| Crystal | Space group | Theory | Result | expt. |
|---|---|---|---|---|
| Ac3AgCo2O9 | Cc | r2SCAN+U shifted to the HSE06 gap | n(589 nm) at 20° from c 3.91; refractive index n at 3° from [010] (λ = 589 nm) 4.22; index of refraction at 589 nm along a principal axis tilted 19° from a 4.18 | - |
| Ba2GeS3F2 | Pnma | r2SCAN shifted to the HSE06 gap | refractive index for 589 nm light polarised parallel to the a-axis 2.13; refractive index n along [010] at λ = 589 nm 2.14; refractive index along the c axis at 589 nm 2.04 | - |
| CaBiTaO5 | Pbca | r2SCAN shifted to the HSE06 gap with spin–orbit coupling | refractive index for 589 nm light polarised parallel to the a-axis 2.19; refractive index n along [010] at λ = 589 nm 2.19; refractive index along the c axis at 589 nm 2.15 | - |
| BaTiO3 | P21/m | r2SCAN shifted to the HSE06 gap | index of refraction at 589 nm along a principal axis tilted 31° from a 1.79; refractive index n along [010] at λ = 589 nm 1.84; n(589 nm) at 50° from c 1.88 | BaTiO3 (P4mm): refractive index = 2.4 (single crystal, at 633 nm, in the basal plane) |
| scheelite-type NH$_{4}$ReO$_{4}$ | - | r2SCAN+rVV10 shifted to the HSE06 gap | ordinary refractive index at 589 nm 1.85; refractive index along the c axis at 589 nm 1.88 | refractive index = 1.646 (powder, at 589 nm, in the basal plane, grain immersion in white light), refractive index = 1.679 (powder, at 589 nm, along c, grain immersion in white light) |
| Rb2HfBr4Cl2 | C2/m | r2SCAN+rVV10 shifted to the HSE06 gap | refractive index (589 nm, nearly ⊥ bc plane) 1.85; n(589 nm) at 5° from c 1.90; refractive index n along [010] at λ = 589 nm 1.90 | - |
| Cl8 Na5 V1 | Cmmm, no. 65 | r2SCAN+U+rVV10 shifted to the HSE06 gap | refractive index for 589 nm light polarised parallel to the a-axis 1.68; refractive index n along [010] at λ = 589 nm 1.63; refractive index along the c axis at 589 nm 1.69 | - |
| Fr1 Nd1 Se2 | R$\bar{3}$m, no. 166 | r2SCAN+rVV10 shifted to the HSE06 gap | ordinary refractive index at 589 nm 2.50; refractive index along the c axis at 589 nm 2.41 | - |
| leucophane (NaCaBeSi$_{2}$O$_{6}$F) | - | r2SCAN shifted to the HSE06 gap | refractive index for 589 nm light polarised parallel to the a-axis 1.58; refractive index n along [010] at λ = 589 nm 1.59; refractive index along the c axis at 589 nm 1.59 | refractive index = 1.595 (leucophanite, at 589 nm, single listed value) |
| Hf1 Na3 O8 Sc3 | R$\bar{3}$m, no. 166 | r2SCAN shifted to the HSE06 gap | ordinary refractive index at 589 nm 1.91; refractive index along the c axis at 589 nm 1.77 | - |
| NaHCl2 | R-3m | r2SCAN shifted to the HSE06 gap | ordinary refractive index at 589 nm 1.50; refractive index along the c axis at 589 nm 1.75 | - |
| C9H16O5S | P21 | r2SCAN+rVV10 shifted to the HSE06 gap | index of refraction at 589 nm along a principal axis tilted 7° from a 1.62; refractive index n along [010] at λ = 589 nm 1.64; principal refractive index at 589 nm (axis nearly normal to the ab plane) 1.66 | - |